We ran PET-OMat-S (machine-learned potential) on orthorhombic InAlAsSb (space group Pmm2) (remark: without LO-TO splitting) and found that its highest Γ-point phonon frequency is 313 1/cm.

When a freestanding sheet of MoSeTe (uniaxially strained by +1.5% along a shortest lattice vector) is calculated with PET-OMAD-S (machine-learned potential) (remark: without LO-TO splitting), the highest Γ-point phonon frequency is 322 1/cm.

We ran GGA-PBEsol on rhombohedral Cs2FCl (space group R-3m) ((0001) biaxial strain, ε = -1.2%) (remark: without LO-TO splitting) and found that its highest Γ-point phonon frequency is 178 1/cm.

When orthorhombic Al5NP4 (space group Imm2) is calculated with GGA-PBE (remark: without LO-TO splitting), the highest Γ-point phonon frequency is 634 1/cm.

When cubic HfZr3S8 (space group P-43m) is calculated with DFT-LDA (remark: without LO-TO splitting), the highest Γ-point phonon frequency is 392 1/cm.

When rhombohedral ReSSe (space group R3m) is calculated with optB88-vdW (remark: without LO-TO splitting), the highest Γ-point phonon frequency is 352 1/cm.

We ran GGA-PBEsol on double perovskite K2AgSbCl6 (P = 4 GPa) (remark: without LO-TO splitting) and found that its highest Γ-point phonon frequency is 335 1/cm.

We ran EAM (force field) on tetragonal Fe4Co3Pd (space group P4/mmm) (remark: doubtful: it relaxed to a cell whose proportions differ from the given one's by over 8%; without LO-TO splitting) and found that its highest Γ-point phonon frequency is 312 1/cm.

We ran rigid-ion Morse (force field) on rutile SnO2 (space group P42/mnm) (-3% biaxial strain in the (001) plane) (remark: without LO-TO splitting) and found that its highest Γ-point phonon frequency is 930 1/cm. Experiment gives unstrained SnO2 (rutile, P42/mnm) a highest zone-centre phonon of 779.5 cm⁻¹ (powder, 80 K, Raman spectroscopy).

We ran GGA-PBEsol on tetragonal NbAs (niobium arsenide) (space group I41md) (under uniaxial strain of +3.6% in the [001] direction) (remark: doubtful: the k-mesh, or the interpolation on it, may be too coarse; without LO-TO splitting) and found that its highest Γ-point phonon frequency is 271 1/cm. In experiments on unstrained NbAs (body-centred tetragonal, non-centrosymmetric (C4v), I41md), the highest zone-centre phonon is 275 cm⁻¹ (single crystal, 300 K, Raman spectroscopy).

We ran rev-vdW-DF2 on TaSe2 (space group P63/mmc) (remark: without LO-TO splitting) and found that its highest Γ-point phonon frequency is 259 1/cm.

When zinc-blende gallium arsenide (under uniaxial strain of +0.8% in the [110] direction) is calculated with GGA-PBE (remark: without LO-TO splitting), the highest Γ-point phonon frequency is 250 1/cm. Experiment gives unstrained GaAs (F-43m) a highest zone-centre phonon of 269 cm⁻¹ (far-infrared ellipsometry).

When rhombohedral Sb2S3 (antimony trisulfide) (space group R-3m) is calculated with r2SCAN+rVV10 (remark: without LO-TO splitting), the highest Γ-point phonon frequency is 293 1/cm.

When AlB2-type niobium diboride is calculated with SevenNet-l3i5 (machine-learned potential) (remark: without LO-TO splitting), the highest Γ-point phonon frequency is 795 1/cm.

When MgFeO2 (space group P4/mmm) is calculated with PET-OMat-S (machine-learned potential) (remark: without LO-TO splitting), the highest Γ-point phonon frequency is 663 1/cm.

We ran PET-OMAD-S (machine-learned potential) on tetragonal KMgBi (space group P4/nmm) (+0.75% shear deformation between [100] and [001]) (remark: without LO-TO splitting) and found that its highest Γ-point phonon frequency is 240 1/cm.

We ran GGA-PBE on rock-salt HfC (space group Fm-3m) (+1% biaxial strain in the (001) plane, other dimensions held) (remark: without LO-TO splitting) and found that its highest Γ-point phonon frequency is 426 1/cm.

We ran rigid-ion Morse (force field) on orthorhombic SnSiO4 (space group Cmmm) (remark: without LO-TO splitting) and found that its highest Γ-point phonon frequency is 939 1/cm.

When rhombohedral LiAgO (space group R3m) is calculated with MACE-MPA-0 (machine-learned potential) (remark: without LO-TO splitting), the highest Γ-point phonon frequency is 520 1/cm.

When Mg3Si2GeSb6 (space group P31m) is calculated with MACE-MPA-0 (machine-learned potential) (remark: without LO-TO splitting), the highest Γ-point phonon frequency is 328 1/cm.

When L12 TiCo3 is calculated with GGA-PBEsol (remark: without LO-TO splitting), the highest Γ-point phonon frequency is 299 1/cm.

When tetragonal IrCoAl4 (space group P4/mmm) is calculated with GGA-PBEsol (remark: without LO-TO splitting), the highest Γ-point phonon frequency is 419 1/cm.

When ScInAl2N4 (space group P3m1) (-3% biaxial strain in the (10-10) plane, other dimensions held) is calculated with GGA-PBEsol (remark: without LO-TO splitting), the highest Γ-point phonon frequency is 801 1/cm.

When tetragonal Li2CdSiSe4 (space group I-4) is calculated with PBE+D4 (remark: without LO-TO splitting), the highest Γ-point phonon frequency is 408 1/cm.

We ran MACE-MPA-0 (machine-learned potential) on zinc-blende gallium antimonide (under uniaxial strain of +1% in the [110] direction) (remark: without LO-TO splitting) and found that its highest Γ-point phonon frequency is 199 1/cm. As measured, GaSb (F-43m) has a highest zone-centre phonon of 226 cm⁻¹ (by Raman scattering, on a bulk sample).

We ran WC on trigonal RbAgI2 (space group P-3m1) (P = 2 GPa) (remark: without LO-TO splitting) and found that its highest Γ-point phonon frequency is 112 1/cm.

When AlGaP2 (space group P-4m2) (-0.75% uniaxial strain along [110]) is calculated with GFN1-xTB (tight binding) (remark: without LO-TO splitting), the highest Γ-point phonon frequency is 371 1/cm.

When rhombohedral MgGa2Sb2 (space group R-3m) is calculated with GGA-PBE (remark: without LO-TO splitting), the highest Γ-point phonon frequency is 232 1/cm.

We ran r²SCAN on rock-salt rubidium bromide (space group Fm-3m) (remark: without LO-TO splitting) and found that its highest Γ-point phonon frequency is 88 1/cm. Experiment gives RbBr (Fm-3m) a highest zone-centre phonon of 88 cm⁻¹ (film, far-infrared transmission).

We ran PET-OMat-S+D3(BJ) (machine-learned potential) on Mo4Se7Te (space group Cm) (remark: without LO-TO splitting) and found that its highest Γ-point phonon frequency is 345 1/cm.

When orthorhombic NaIO2F2 (space group Cmcm) ((010) biaxial strain, ε = +1.2%) is calculated with GGA-PBEsol (remark: without LO-TO splitting), the highest Γ-point phonon frequency is 830 1/cm.

We ran SevenNet-l3i5 (machine-learned potential) on tetragonal Pb2ZrSnO6 (space group P4mm) (remark: without LO-TO splitting) and found that its highest Γ-point phonon frequency is 670 1/cm.